Ta3Mo3C4 [P3m1, #156] ((0001) biaxial strain, ε = -0.8%) was studied in PBE, where its lattice constant a equals 3.092 Å, its lattice constant c equals 29.58 Å, its density equals 11.92 g/cm³, its mean distance to the nearest neighbour equals 2.155 Å, its shortest distance from C to its first shell of neighbours equals 2.065 Å and its longest distance from C to its first shell of neighbours equals 2.243 Å. Ba2ZrSnO6 [Fm-3m, #225] was studied in PBEsol, where its lattice constant a equals 8.301 Å, its density equals 6.742 g/cm³ and its mean distance to the nearest neighbour equals 2.244 Å. L10 FePd [P4/mmm, #123] (AFM, alternating (001) planes) was studied in PBEsol, where its lattice constant a equals 2.692 Å, its lattice constant c equals 3.637 Å, its density equals 10.23 g/cm³ and its mean distance to the nearest neighbour equals 2.632 Å. In the lab, FePd (L1_0, P4/mmm) shows a = 2.73, c = 3.73 Å (small primitive tetragonal cell). Within PBEsol, Sn2GeSiO8 [C2, #5] is found to have a lattice constant a of 7.039 Å, a lattice constant b of 7.027 Å, a lattice constant c of 7.668 Å, a density of 4.081 g/cm³, a mean distance to the nearest neighbour of 1.741 Å and a β of the conventional cell of 90.36 °. An atomically thin sheet of BiSc3SeTe5 was studied in PBEsol, where its lattice constant a equals 3.917 Å, its lattice constant b equals 14.73 Å, its mean distance to the nearest neighbour equals 2.804 Å and its height between the outermost atoms equals 7.557 Å. Cs2AuPI6 [P4/mmm] was studied in r2SCAN, where its lattice constant a equals 5.668 Å, its lattice constant c equals 12.14 Å, its density equals 5.345 g/cm³ and its mean distance to the nearest neighbour equals 3.062 Å. Sr2PbTi3O9 [P4/mmm, #123] (at p = 4 GPa) was studied in r2SCAN, where its lattice constant a equals 3.895 Å, its lattice constant c equals 11.69 Å, its density equals 6.272 g/cm³, its mean distance to the nearest neighbour equals 2.105 Å, its shortest distance from Ti to its first shell of neighbours equals 1.940 Å and its longest distance from Ti to its first shell of neighbours equals 1.965 Å. Within PBE+U, CsK2Co2F9 [P63/mmc, #194] is found to have a lattice constant a of 6.172 Å and a lattice constant c of 14.38 Å. Within PBE+U, Na2CrO3 [Fddd, #70] is found to have a lattice constant a of 6.417 Å, a lattice constant b of 8.965 Å and a lattice constant c of 18.14 Å. Within PBE, Ti2GaAl [P4/mmm, #123] (under uniaxial strain of +3% in the [110] direction) is found to have a lattice constant a of 2.853 Å, a lattice constant c of 7.950 Å, a density of 4.942 g/cm³, a mean distance to the nearest neighbour of 2.792 Å, a shortest distance from Ti to its first shell of neighbours of 2.780 Å and a longest distance from Ti to its first shell of neighbours of 2.883 Å. Within PBE+D3(BJ), 1T-TiSe2 [P-3m1] (at 1.5 GPa) is found to have a lattice constant a of 3.454 Å, a lattice constant c of 5.766 Å, a density of 5.736 g/cm³, a mean distance to the nearest neighbour of 2.531 Å, a shortest distance from Se to its first shell of neighbours of 2.531 Å and a longest distance from Se to its first shell of neighbours of 2.531 Å. Measurements on TiSe2 (P-3m1) at ambient pressure find a = 3.54 Å. Measurements on TiSe2 (hexagonal, P-3m1) at ambient pressure find a density of 5.26 g/cm³. Within r2SCAN, calcite-type LuBO3 is found to have a lattice constant a of 4.927 Å, a lattice constant c of 16.18 Å, a density of 6.847 g/cm³, a mean distance to the nearest neighbour of 1.552 Å, a shortest distance from O to its first shell of neighbours of 1.380 Å and a longest distance from O to its first shell of neighbours of 1.380 Å. When it is measured, a = 4.913, c = 16.214 Å (calcite type). When LuBO3 (phase not stated) is measured, the density is 6.9 g/cm³. Within r2SCAN, W2MoN3 [Amm2] (+2% biaxial strain in the (001) plane) is found to have a lattice constant a of 2.935 Å, a lattice constant b of 2.919 Å, a lattice constant c of 14.68 Å, a density of 13.35 g/cm³, a mean distance to the nearest neighbour of 2.195 Å and a shortest distance from Mo to its first shell of neighbours of 2.229 Å. GaAlNP [Pmm2, #25] was studied in PBEsol, where its lattice constant a equals 3.488 Å, its lattice constant b equals 3.530 Å, its lattice constant c equals 4.895 Å, its density equals 3.903 g/cm³ and its mean distance to the nearest neighbour equals 2.063 Å. Within PBE, CuPt-ordered InGaAs2 [R3m, #160] ((0001) biaxial strain, ε = -1%) is found to have a lattice constant a of 4.181 Å, a lattice constant c of 20.84 Å, a density of 5.278 g/cm³, a mean distance to the nearest neighbour of 2.530 Å, a shortest distance from In to its first shell of neighbours of 2.614 Å and a longest distance from In to its first shell of neighbours of 2.674 Å. GeSi3C4 [P3m1, #156] ((0001) biaxial strain, ε = -0.75%) was studied in PBEsol, where its lattice constant a equals 3.093 Å, its lattice constant c equals 10.22 Å, its density equals 4.020 g/cm³, its mean distance to the nearest neighbour equals 1.890 Å, its shortest distance from C to its first shell of neighbours equals 1.874 Å and its longest distance from C to its first shell of neighbours equals 1.988 Å.